DFT results

## MnSi(BO$_3$)$_2$ (R-3)
r²SCAN+U results
remark: without LO-TO splitting
top zone-centre optical mode: 1262 cm^-1

## Ge$_2$V$_2$O$_7$ (C2/c)
r²SCAN+U results
remark: without LO-TO splitting
top zone-centre optical mode: 919 cm^-1

## Ba3P4 (Fdd2)
r²SCAN+rVV10 results
remark: without LO-TO splitting
top zone-centre optical mode: 399 cm^-1

## Ba3LaInO6 (R-3c)
r²SCAN results
remark: without LO-TO splitting
top zone-centre optical mode: 513 cm^-1

## Ag$_2$SeO$_3$ (silver(I) selenite) (P2$_1$/c)
r²SCAN results
remark: without LO-TO splitting
top zone-centre optical mode: 756 cm^-1
experimental value: highest zone-centre phonon 757 cm⁻¹ (powder, Raman)

## Er$_3$CrS$_6$ (erbium chromium sulfide) (Pnnm)
r²SCAN results
remark: without LO-TO splitting
top zone-centre optical mode: 404 cm^-1

## Ba$_3$Ta$_2$MoO$_9$ (barium tantalum molybdenum oxide) (P-3m1)
r²SCAN+U results
remark: without LO-TO splitting
top zone-centre optical mode: 733 cm^-1

## KMgH3 (Pm-3m)
r²SCAN results
remark: without LO-TO splitting
top zone-centre optical mode: 1207 cm^-1

## SrCa$_2$V$_2$O$_8$ (strontium calcium vanadium oxide) (R-3m)
r²SCAN results
remark: has imaginary modes; without LO-TO splitting
top zone-centre optical mode: 894 cm^-1

## C$_5$H$_5$BF$_4$KNO (Pbcm)
r²SCAN+rVV10 results
remark: without LO-TO splitting
top zone-centre optical mode: 3537 cm^-1

## CrAsO4 (Cmmm)
r²SCAN+U results
remark: without LO-TO splitting
top zone-centre optical mode: 817 cm^-1

## ZnPd$_3$O$_6$ (zinc palladium oxide) (Cmmm)
r²SCAN results
remark: without LO-TO splitting
top zone-centre optical mode: 732 cm^-1

## CdZn$_2$Te$_3$ (cadmium zinc telluride) (Cc)
r²SCAN+rVV10 results
remark: without LO-TO splitting
top zone-centre optical mode: 185 cm^-1

## Ba$_3$SnP$_3$ (barium tin phosphide) (P2$_1$/c)
r²SCAN+rVV10 results
remark: without LO-TO splitting
top zone-centre optical mode: 332 cm^-1

## CaSnO3 (Imma)
r²SCAN results
remark: without LO-TO splitting
top zone-centre optical mode: 753 cm^-1

## PdSi$_3$P$_2$ (P1)
r²SCAN results
remark: without LO-TO splitting
top zone-centre optical mode: 497 cm^-1

## ZnH$_4$C$_4$O$_4$ (zinc succinate) (C2/c)
r²SCAN results
remark: without LO-TO splitting
top zone-centre optical mode: 3096 cm^-1

## EuPS3 (P21/c)
r²SCAN results
remark: without LO-TO splitting
top zone-centre optical mode: 601 cm^-1

## Ba$_3$VO$_5$ (barium vanadium oxide) (P4/ncc)
r²SCAN+U results
remark: has imaginary modes; without LO-TO splitting
top zone-centre optical mode: 813 cm^-1

## Te$_2$SO$_4$F$_6$ (P2$_1$2$_1$2$_1$)
r²SCAN results
remark: without LO-TO splitting
top zone-centre optical mode: 1144 cm^-1

## InSnF$_4$ (indium tin fluoride) (P-1)
r²SCAN results
remark: has imaginary modes; without LO-TO splitting
top zone-centre optical mode: 546 cm^-1

## CaPdF$_6$ (calcium palladium fluoride) (R-3)
r²SCAN results
remark: without LO-TO splitting
top zone-centre optical mode: 593 cm^-1

## UNa₂Te₂O₁₀ (C2/m)
r²SCAN results
remark: without LO-TO splitting
top zone-centre optical mode: 838 cm^-1

## Li$_4$PbFeO$_6$ (lithium lead iron oxide) (C2)
r²SCAN+U results
remark: has imaginary modes; without LO-TO splitting
top zone-centre optical mode: 598 cm^-1